| Crystal | Space group | Case | measured | Theory | Remark | Result |
|---|---|---|---|---|---|---|
| rhombohedral BeCdZn$_{2}$Se$_{4}$ | R3m | - | - | SevenNet-0 (machine-learned potential) | without LO-TO splitting | highest zone-center phonon frequency 513 cm-1 |
| orthorhombic Mg$_{3}$Rh$_{2}$Au | Cmmm | - | - | r2SCAN+rVV10 | - | volume 15.3 Å³/atom |
| ZnZrNi2 | P4/mmm | on the lattice of MgZrNi2 | - | r2SCAN meta-GGA | without LO-TO splitting | highest zone-center phonon frequency 174 cm-1 |
| orthorhombic CrW$_{3}$Si$_{8}$ | C222 | - | - | r2SCAN meta-GGA | - | formation energy -0.17 eV/atom |
| monoclinic Sc$_{4}$SbTe$_{4}$ | C2/m | -3% strain applied along the [001] axis | - | r2SCAN meta-GGA | - | lowest optical phonon at the zone centre (negative if imaginary) 66.22 cm⁻¹ |
| ZrSi2-type hafnium digermanide | - | +2% strain applied along the [001] axis | unstrained HfGe2 (Cmcm): band gap = 0 eV (a metal, no gap) | HSE03+SOC | - | theoretical band gap 0.00 eV |
| tetragonal PoGa$_{2}$Te$_{4}$ | I4/m | - | - | DFT (PBEsol) | - | hole mass (harmonic mean over directions) 0.400 m_e; shear modulus (Hill average) 18.92 GPa; Young's modulus (Hill average) 44.03 GPa; elastic constant C11 47.85 GPa; elastic constant C12 1.47 GPa |
| Pb6CdTe7 | I4/mmm | - | - | PET-OMAD-S (machine-learned potential) | - | shear modulus (Hill average) 20.23 GPa; Young's modulus (Hill average) 52.26 GPa; elastic constant C11 68.31 GPa; elastic constant C12 48.48 GPa; elastic constant C13 8.08 GPa; elastic constant C33 110.4 GPa |
| Ti6In2O | P4/mmm | - | - | HSE06 hybrid DFT | - | theoretical band gap 0.00 eV |
| K2CaGeO4 | I-4 | - | - | DD-r2SCANH | - | theoretical smallest direct gap 7.220 eV |
| zinc-blende Sn$_{0.5}$Ge$_{0.5}$ | - | - | - | DFT (PBEsol) | - | volume 28.5 Å³/atom |
| monoclinic Ca$_{3}$Nb$_{2}$O$_{8}$ | C2/m | - | Ca3Nb2O8 (phase not stated): static permittivity = 41 (ceramic, at 8.6 GHz) | r2SCAN meta-GGA | - | static dielectric constant 17.9 |
| orthorhombic Ta$_{2}$Nb$_{2}$Mo$_{3}$Pt | Pmmm | - | - | DFT (PBEsol) | - | volume 16.3 Å³/atom |
| cubic FrCdCl$_{3}$ | Pm$\bar{3}$m | applied [110]–[001] shear of +2.25% | - | r2SCAN meta-GGA | - | energy relative to the unstrained cell 0.755 meV/atom; shear stress 0.364 GPa |
| clausthalite (lead selenide) | - | - | volume = 28.45 Å³/atom (120 K, diffraction) | DFT-LDA | - | volume 27.5 Å³/atom |
| Ag3AlGa2O6 | C2/m | - | - | DFT (PBEsol) | - | volume 11.6 Å³/atom |
| alpha-bismuth | - | - | - | DFT (PBEsol) | doubtful | density of states within about 0.4 eV of the Fermi level 0.248 states/eV per atom |
| orthorhombic ordered Mg$_{0.2}$Cd$_{0.2}$Zn$_{0.6}$Se | Imm2 | - | - | optPBE-vdW | - | formation energy -0.81 eV/atom |
| orthorhombic ordered In$_{0.75}$Ga$_{0.25}$S | Cmcm | - | - | HISS | - | volume 26.2 Å³/atom |
| orthorhombic YLu$_{3}$Zr$_{2}$P$_{6}$ | Amm2 | - | - | DFT (PBEsol) | doubtful: it relaxed to a cell whose proportions differ from the given one's by over 8% | formation energy -1.57 eV/atom |
| Mg4ZnCdO6 | C2/m | - | - | SevenNet-l3i5 (machine-learned potential) | - | shear modulus (Hill average) 76.55 GPa; Young's modulus (Hill average) 196.9 GPa; highest zone-centre vibration of the computed cell 541.6 cm⁻¹; energy of mixing from Mg2CdO3 and Mg2ZnO3 in the Immm structure 5.109 meV/atom; Poisson's ratio (Hill average) 0.286; longitudinal speed of sound in a polycrystal 7.216 km/s |
| tetragonal ordered Sn$_{0.125}$Ge$_{0.75}$Si$_{0.125}$ | I$\bar{4}$ | (001) plane strained biaxially by +1% | - | GFN1-xTB (tight binding) | - | volume 25.0 Å³/atom |
| tetragonal rutile tin dioxide | - | (100) plane strained biaxially by +0.75% | unstrained SnO2 (P42/mnm): band gap = 3.6 eV (300 K, optical) | HISS | - | theoretical smallest direct gap 4.293 eV; energy relative to the unstrained cell 1.368 meV/atom; mean in-plane stress, positive in tension 2.479 GPa |
| Ga2TeSe | P-6m2 | -1.2% uniaxial strain along [11-20] | GaTe0.5Se0.5 (alloy, monoclinic, C2/m): band gap = 1.8 eV (nanostructure, photoluminescence) | DD-r2SCANH+SOC | - | theoretical smallest direct gap 1.226 eV |
| hexagonal TiCoSi | P$\bar{6}$2m | - | - | DFT (PBEsol) | - | phonon-limited resistivity at 300 K 98.1 μΩ cm |
| tetragonal ordered Cs$_{0.5}$Rb$_{0.5}$NaS | P4mm | - | - | DFT (PBEsol) | - | formation energy -1.10 eV/atom |
| α-krypton difluoride | - | P = 2 GPa | - | r2SCAN+rVV10 | - | volume 15.9 Å³/atom |
| BaZn2Al2 | P4/mmm | - | - | MACE-MPA-0 (machine-learned potential) | - | formation energy -0.22 eV/atom |
| tetragonal ordered ZnSn$_{0.5}$Si$_{0.5}$Sb$_{2}$ | I$\bar{4}$ | - | - | evGW0@r2SCAN | - | theoretical band gap 0.92 eV |
| tetragonal HgIn$_{2}$Te$_{4}$ | P$\bar{4}$2m | - | - | HSE06 hybrid DFT | - | formation energy -0.42 eV/atom |
| orthorhombic CsRbAgSb | Ama2 | +3% equibiaxial strain in (001), other strain components zero | - | DFT (PBEsol) | without LO-TO splitting | highest zone-center phonon frequency 182 cm-1 |
| monoclinic V$_{2}$Al$_{3}$ | C2/m | -1% strain applied along the [001] axis | - | HSE06 hybrid DFT | without LO-TO splitting | highest zone-center phonon frequency 384 cm-1 |